HSEsol gives neutral S_i in LaAuS2 in Pbcm (32-atom cell) a theoretical maximum gap around the Fermi energy of 1.938 eV and a theoretical energy of the lowest unoccupied state relative to the highest occupied state of 1.938 eV. Measurements on Ag2GeS3 (Cmc21) find a band gap of 1.98 eV (optical absorption edge). DFT (LDA) gives Ag2GeS3 in Cmc21 a theoretical maximum gap around the Fermi energy of 0.325 eV and a theoretical energy of the lowest unoccupied state relative to the highest occupied state of 0.325 eV. DD-r2SCANH predicts that La_Ba (14-fold site) in Ba5P4 in Cmce (1 in 20) (remark: doubtful) has a theoretical maximum gap around the Fermi energy of 0.748 eV. DFT-HSE06 gives Br_Cl (next to 2 Cd and 2 Sr) in SrPbCdO2Cl2 in Cm (1 in 8) a theoretical maximum gap around the Fermi energy of 4.042 eV and a theoretical energy of the lowest unoccupied state relative to the highest occupied state of 4.042 eV. SCAN predicts that neutral V_Se in YInSe3 in R3c (30-atom cell) has a theoretical maximum gap around the Fermi energy of 1.267 eV and a theoretical energy of the lowest unoccupied state relative to the highest occupied state of 1.267 eV. MS1 predicts that NaAg3TiTe4 in P-43m has a theoretical maximum gap around the Fermi energy of 1.284 eV and a theoretical energy of the lowest unoccupied state relative to the highest occupied state of 1.284 eV. DFT-HSE06 gives neutral Te_i in ordered GeS0.5Te0.5 in Cc (32-atom cell) a theoretical maximum gap around the Fermi energy of 0.380 eV and a theoretical energy of the lowest unoccupied state relative to the highest occupied state of 0.380 eV. mTASK gives Al_Pd in PdSnSe3 in C2/m (1 in 6) a theoretical maximum gap around the Fermi energy of 1.191 eV and a theoretical energy of the lowest unoccupied state relative to the highest occupied state of 0.000 eV. In the lab, undoped InGaO3 (β-Ga2O3 type, C2/m) shows a band gap of 3.3 eV (approximate). vdW-DF-cx predicts that Re_Ga in InGaO3 II (12.5% Re) has a theoretical maximum gap around the Fermi energy of 1.371 eV and a theoretical energy of the lowest unoccupied state relative to the highest occupied state of 0.000 eV. DSH predicts that Sb_Pb in tetragonal perovskite PbTiO3 (1 in 8) (remark: doubtful: the moment doesn't fit the electron count, so bands are partly filled on this k-mesh) has a theoretical maximum gap around the Fermi energy of 2.965 eV, a theoretical energy of the lowest unoccupied state relative to the highest occupied state of 0.000 eV, a net spin magnetization integrated over the cell of 0.750 Bohr magnetons and a maximum local spin moment of 0.106 Bohr magnetons. In the lab, undoped RbEuAsS3 (P21/c) shows a band gap of 2.0 eV. DFT-PBEsol gives neutral Rb_i in RbEuAsS3 in P21/c (24-atom cell) a theoretical maximum gap around the Fermi energy of 0.576 eV and a theoretical energy of the lowest unoccupied state relative to the highest occupied state of 0.000 eV. DD-RSH-CAM gives Se_N in K2NiPbN6O12 in Fm-3 (1 in 12) a theoretical maximum gap around the Fermi energy of 3.796 eV, a theoretical energy of the lowest unoccupied state relative to the highest occupied state of 3.796 eV, a net spin magnetization integrated over the cell of 3 Bohr magnetons and a maximum local spin moment of 1.823 Bohr magnetons.